When In5GaN6 (Cm) is calculated with GGA-PBE, the lowest zone-center optical phonon frequency (negative if imaginary) is 85.14 1/cm.
When TaTi₃Si₄ (Pmmm, no. 47) (at 4.5 GPa) is calculated with PET-MAD-S 1.6 (machine-learned potential), the mean atomic volume is 14.3 Å³ per atom.
When ZrSi₄GeN₈ (I4̄, no. 82) (+0.8% biaxial strain in the (001) plane) is calculated with GGA-PBE, the effective mass of electrons is 0.46 mₑ.
When Mg₂Zn₃S₄Se (R3m, no. 160) is calculated with PET-MAD-S 1.6 (machine-learned potential), the bulk modulus K is 65 GPa.
We ran rev-vdW-DF2 on Ru₂Cl₅Br (Amm2, no. 38) (+3% biaxial strain in the (001) plane) (remark: doubtful) and found that its strain energy is 9.114 meV per atom.
We ran HSE on In₂Ga₂P₃Sb (Amm2, no. 38) (+1.5% shear strain between [001] and [010]) (remark: doubtful: the step to a band edge, which was taken from another method's bands, may not hold here) and found that its calculated band-gap energy is 0.00 eV.
When PbSiAsSb (R3m, no. 160) is calculated with rev-vdW-DF2, the lowest zone-center optical phonon frequency (negative if imaginary) is 37.49 1/cm.
We ran GGA-PBE on Cr₂HfTiN₄ (P2/m, no. 10) and found that its net spin moment is 0.51 μB/atom.
When CaGa2Se4 (I-4) is calculated with PW91, the ΔH_f is -1.03 eV per atom.
We ran PET-OMAD-S (machine-learned potential) on Hf₂ZrCN₂ (C2/m, no. 12) (C2/m order) and found that its G_Hill is 158.1 GPa, its Hill-averaged Young's modulus is 389.2 GPa, its frequency of the highest optical mode at Γ in the computed cell is 643.0 1/cm and its energy relative to the ordered C2 structure is -0.973 meV per atom.
We ran GGA-PBEsol on Co₃Fe (Pm3̄m, no. 221) and found that its mean atomic volume is 10.6 Å³ per atom.
We ran GGA-PBEsol on Ta₃NbO₁₀ (Amm2, no. 38) and found that its calculated band-gap energy is 2.69 eV.
We ran SevenNet-0 (machine-learned potential) on AuInSe2 (P3m1) and found that its ΔH_f is -0.34 eV per atom.
When CdZnTe₂ (P3m1, no. 156) is calculated with GGA-PBE, the mean atomic volume is 32.8 Å³ per atom.
When B20 MnSi (P213) (+1% biaxial strain in the (001) plane, other dimensions held) is calculated with GGA-PBE, the net spin moment is 0.49 μB/atom. In the lab, unstrained MnSi (P213) shows a saturation moment per atom of 0.2 μB (magnetization measurement).
When AuSn₂ (I4/mmm, no. 139) (-1.2% biaxial strain in the (001) plane) is calculated with GGA-PBE (remark: doubtful: the k-mesh, or the interpolation on it, may be too coarse), the density of states within about 0.2 eV of the Fermi energy is 0.350 states/eV per atom and the average Fermi velocity is 9.498 10⁵ m/s.
When MgNi₂F₈ (I422, no. 97) is calculated with r²SCAN, the net spin moment is 0.18 μB/atom.
When rock-salt InN (Fm3̄m, no. 225) is calculated with GGA-PBE, the mean atomic volume is 13.0 Å³ per atom. Experimentally, InN (P63mc) has a volume of 15.39 Å³/atom (diffraction).
When CuGaSSe (Cc, no. 9) (+1.2% biaxial strain in the (100) plane) is calculated with AM05+U, the hole effective mass m_h* harmonically averaged over directions is 0.312 mₑ, the strain energy is 2.453 meV per atom and the mean in-plane stress (negative in compression) is 1.662 GPa.
We ran MS2 on NbMoS₂Se₂ (P6̄m2, no. 187) (+3% biaxial strain in the (0001) plane) and found that its density of states within about 0.2 eV of the Fermi energy is 0.533 states/eV per atom.
When Cu (+0.8% uniaxial strain along [111]) is calculated with GFN1-xTB (tight binding), the strain energy is 0.058 meV per atom and the uniaxial stress σ (positive in tension) is 0.306 GPa.
When a sheet of Zn2PI is calculated with PBEsol+D3(BJ), the calculated band-gap energy is 1.46 eV.
When zinc-blende SiGe (F-43m) is calculated with PW91, the calculated smallest valence-to-conduction band gap at the same k-point is 1.820 eV.
We ran GGA-PBE on Re₃As₂S₃ (P6̄2m, no. 189) (remark: doubtful: it includes the strain energy of another functional's geometry) and found that its ΔH_f is 0.27 eV per atom.
We ran GGA-PBE on Ru₆GeSi₂ (P6̄2m, no. 189) and found that its ΔH_f is -0.17 eV per atom.
When ScTaO₄ (I4₁/a, no. 88) (+3.38% shear strain between [110] and [001]) is calculated with MACE-MPA-0 (machine-learned potential), the strain energy is -2.049 meV per atom and the shear stress τ is -1.629 GPa.
When an isolated sheet of CoCl₂ (+2.4% biaxial strain in its plane) is calculated with r²SCAN, the highest spin magnetic moment among all atomic sites is 2.620 μ_B, the strain energy is 7.534 meV per atom and the average in-plane stress σ_2D (+ tensile, − compressive) is 1.324 N/m.
We ran SevenNet-0 (machine-learned potential) on CoNiGeSi (Pmm2, no. 25) (-3% biaxial strain in the (100) plane, other dimensions held) and found that its strain energy is 32.01 meV per atom and its mean in-plane stress (negative in compression) is -14.78 GPa.
We ran r²SCAN on CaTa₂O₆ (Fm3̄m, no. 225) and found that its mean atomic volume is 13.6 Å³ per atom. As measured, CaTa2O6 (Pnma) has a volume of 12.41 Å³/atom (diffraction).
We ran LDA on CoI2 (P-3m1) and found that its bulk modulus K is 44 GPa.
When TaMnRuAl (F-43m) is calculated with r²SCAN, the net spin moment is 0.25 μB/atom.
We ran GGA-PBE on Zn₂GeSiN₄ (P2₁, no. 4) (-2% uniaxial strain along [100]) and found that its cell parameter a is 5.290 angstrom, its unit-cell parameter b is 5.165 angstrom, its lattice parameter c is 6.453 angstrom, its volumetric mass density is 5.415 g/cm^3, its average nearest-neighbor distance is 1.851 angstrom and its minimum first-shell coordination distance d_min of Ge is 1.857 angstrom.